Calculated properties

Within BLYP, Heusler Pd2HfIn is found to have a net magnetic moment of 0.00 μB/atom. Measurements on MnV2O4 (Fd-3m) find a = 8.52 Å (cubic spinel, 298 K). Within BEEF-vdW, vuorelainenite (MnV2O4) is found to have a lattice constant a of 8.546 Å. In the lab, CeOs4P12 (Im-3) shows an optical gap of 0.3 eV (filled skutterudite, optical). skutterudite CeOs4P12 was studied in r2SCAN+rVV10, where its theoretical band gap equals 0.23 eV. Within B3LYP, praseodymium calcium oxyborate in Cm (remark: of the electrons alone, at long wavelengths) is found to have a refractive index of 1.70 and a birefringence of 0.0333. Measurements on CuI (F-43m) find a volume of 27.74 Å³/atom (diffraction). γ-copper(I) iodide was studied in revPBE, where its volume equals 29.2 Å³/atom. CsCl-type TmCd in Pm-3m was studied in optB86b-vdW, where its bulk modulus equals 67 GPa. In experiments on RuS2 (Pa-3), the smallest direct gap is 1.85 eV. pyrite-type RuS2 in Pa-3 was studied in OFR2, where its theoretical least direct gap equals 0.86 eV. As measured, Pb7Bi4Se13 (C2/m) has a = 13.991, b = 4.262, c = 23.432 Å (300 K, on the paper's own axes). Within PBEsol, Pb7Bi4Se13 in C2/m is found to have a lattice constant a of 13.995 Å, a lattice constant b of 4.205 Å, a lattice constant c of 23.454 Å and a cell angle β of 96.69 degrees. Experimentally, NiS (P63/mmc) has a bulk modulus of 156 GPa (NiAs type, isothermal, powder XRD). α-NiS in P63/mmc was studied in BLYP, where its bulk modulus equals 92 GPa. Experimentally, BaF2 (Fm-3m) has a band gap of 10.5 eV. cubic barium fluoride was studied in PBE0, where its theoretical band gap equals 9.51 eV. Within optB88-vdW, RbBa2P5O15 in Pc is found to have a theoretical least direct gap of 5.28 eV. GdScS3 in Pnma was studied in r2SCAN, where its formation energy equals -2.29 eV/atom. Within LAK, MnIrSn in F-43m (remark: in its own antiferromagnetic order) is found to have a net magnetic moment of 0.00 μB/atom. In experiments on ReSi (P213), the formation enthalpy is -52.7 kJ/mol (cubic, 298 K, uncertainty 20.9 kJ/mol). Within PET-OMat (a learned potential that was trained on PBE), at its own relaxed structure and not DFT's, FeSi-type rhenium monosilicide is found to have a formation energy of -0.27 eV/atom. Measurements on Y2Mo4O15 (P21/c) find a = 6.811, b = 9.583, c = 10.512 Å (monoclinic, single crystal, 293 K, single-crystal X-ray diffraction, on the paper's own axes). Y2Mo4O15 in P2_1/c was studied in r2SCAN+rVV10, where its lattice constant a equals 6.747 Å, its lattice constant b equals 9.588 Å, its lattice constant c equals 10.484 Å and its cell angle β equals 105.64 degrees. Experimentally, LaCu2 (P6/mmm) has a volume of 20.76 Å³/atom (diffraction). Within BEEF-vdW, LaCu2 in P6/mmm is found to have a volume of 21.5 Å³/atom. Experiment gives Li2O (Fm-3m) a C44 of 67 GPa. Li2O in Fm-3m was studied in PBEsol, where its elastic constant C33 equals 209 GPa, its elastic constant C44 equals 58.7 GPa and its elastic constant C66 equals 58.7 GPa. When LiCl (Fm-3m) is measured, the volume is 17.00 Å³/atom (diffraction). Within HSE06, rocksalt lithium chloride in Fm-3m is found to have a volume of 16.8 Å³/atom. Measurements on MgCO3 (R-3c) find a refractive index of 1.634 (calcite type, geometric mean of ordinary (twice) and extraordinary indices) and a size of the birefringence of 0.191 (magnesite, at 589 nm, uniaxial negative). Within r2SCAN, magnesite (magnesium carbonate) (using r2SCAN+D4 cell and atomic positions) (remark: of the electrons alone, at long wavelengths) is found to have a refractive index of 1.63 and a birefringence of 0.177. Experimentally, CdS (P63mc) has a formation enthalpy of -144.3 kJ/mol (wurtzite, 298 K). Within PBE, wurtzite cadmium sulfide in P6_3mc is found to have a formation energy of -0.66 eV/atom. Experimentally, Mn15Si26 (I-42d) has a volume of 12.18 Å³/atom (diffraction). Within PBE, Mn15Si26 in I-42d is found to have a volume of 11.9 Å³/atom. Measurements on ZrSiO4 (I41/amd) find a formation enthalpy of -1990 kJ/mol (tetragonal). Within BLYP, zirconium silicate in I4_1/amd is found to have a formation energy of -3.22 eV/atom. Li3NiCoMnO6 in C2 was studied in AM05 (remark: without LO-TO splitting), where its highest zone-center phonon frequency equals 573 cm-1. In the lab, LiGaTe2 (I-42d) shows a band gap of 2.41 eV. chalcopyrite LiGaTe2 in I-42d was studied in HSEsol, where its theoretical band gap equals 2.46 eV. Experiment gives RbCu2VS4 (Ama2) a = 7.382, b = 18.187, c = 5.413 Å (293 K, diffraction, on the paper's own axes). RbCu2VS4 in Ama2 was studied in BEEF-vdW, where its lattice constant a equals 7.570 Å, its lattice constant b equals 18.793 Å and its lattice constant c equals 5.476 Å. Experiment gives Na3Sb (P63/mmc) a = 5.366, c = 9.515 Å (hexagonal). hexagonal sodium antimonide was studied in optB86b-vdW, where its lattice constant a equals 5.327 Å and its lattice constant c equals 9.465 Å. As measured, TiB (Pnma) has a = 6.14, c = 4.57 Å (polycrystal, Debye-Scherrer X-ray powder diffraction, on the paper's own axes). Within HSE06, TiB in Pnma is found to have a lattice constant a of 6.083 Å, a lattice constant b of 3.035 Å and a lattice constant c of 4.528 Å. Measurements on CaC2 (P-1) find a volume of 16.32 Å³/atom (diffraction). calcium carbide in I4/mmm was studied in vdW-DF2, where its volume equals 16.6 Å³/atom. When TiSi (Pnma) is measured, a = 6.55, b = 3.64, c = 4.99 Å (published cell of synthetic TiSi, on the paper's own axes). FeB-type titanium monosilicide in Pnma was studied in r2SCAN, where its lattice constant a equals 6.520 Å and its lattice constant c equals 4.997 Å. Within r2SCAN, YbIn3 in Pm-3m is found to have a cohesive energy of 2.79 eV per atom. lead sesquioxide in P2_1/c (structure relaxed at the r²SCAN level) was studied in G0W0 and the Bethe-Salpeter equation, for the lowest exciton, which may be dark or indirect (remark: estimated for the indirect exciton, with the direct one at 2.07 eV), where its theoretical optical gap equals 1.97 eV. Within r2SCANh, Na2Be4(B2O5)(BO3)2 in P1 (structure relaxed at the r²SCAN level) is found to have a theoretical band gap of 6.55 eV.